Q: What does GGA-PBEsol give for Cd5Mg3Se4Te4 [R3m]?
A: The ρ is 4.974 g/cm3, the ⟨dNN⟩ is 2.678 Å, the unit-cell edge length a is 4.420 Å, the unit-cell parameter c is 86.50 Å and the average Mg-site bond length (4 nearest neighbors) is 2.686 Å.

Task: estimate the r²SCAN result for Li2GaBS4 [I-4].
Answer: ρ 2.654 g/cm3, ⟨dNN⟩ 2.107 Å, unit-cell edge length a 5.475 Å, unit-cell parameter c 9.297 Å and average Li-site bond length (4 nearest neighbors) 2.434 Å

Q: What does rVV10 give for SnMo3S6Te2 [P3m1]?
A: The ρ is 5.506 g/cm3, the ⟨dNN⟩ is 2.548 Å, the unit-cell edge length a is 3.423 Å, the unit-cell parameter c is 25.38 Å and the average Sn-site bond length (6 nearest neighbors) is 2.586 Å.

Q: What does r²SCAN give for PtSi [Pm-3m]?
A: The ρ is 12.99 g/cm3, the ⟨dNN⟩ is 2.646 Å, the unit-cell edge length a is 3.056 Å and the average Pt-site bond length (8 nearest neighbors) is 2.646 Å.
When PtSi (Pnma) is measured, the density is 12.4 g/cm³ (300 K).

Q: What does r²SCAN give for IrCu2Al [I4/mmm]?
A: The ρ is 11.25 g/cm3, the ⟨dNN⟩ is 2.551 Å, the unit-cell edge length a is 3.608 Å, the unit-cell parameter c is 7.853 Å and the average Ir-site bond length (12 nearest neighbors) is 2.628 Å.

Q: What does r²SCAN give for tetragonal barium magnesium germanide (BaMgGe) [P4/nmm, #129]?
A: The ρ is 4.511 g/cm3, the ⟨dNN⟩ is 3.051 Å, the unit-cell edge length a is 4.675 Å, the unit-cell parameter c is 7.892 Å and the average Ge-site bond length (4 nearest neighbors) is 2.842 Å.
In experiments on BaMgGe (P4/nmm), the density is 4.56 g/cm³ (anti-PbFCl type, from cell volume, X-ray) and a = 4.64, c = 7.92 Å (diffraction).

Task: estimate the r²SCAN result for rhombohedral tantalum zinc carbide (Ta2ZnC) [R-3m, #166].
Answer: ρ 12.85 g/cm3, ⟨dNN⟩ 2.334 Å, unit-cell edge length a 3.092 Å, unit-cell parameter c 20.58 Å and average Zn-site bond length (12 nearest neighbors) 2.962 Å

Task: estimate the r²SCAN result for LaGa2 [Fd-3m].
Answer: ρ 7.118 g/cm3, ⟨dNN⟩ 3.006 Å, unit-cell edge length a 8.039 Å and average Ga-site bond length (6 nearest neighbors) 2.842 Å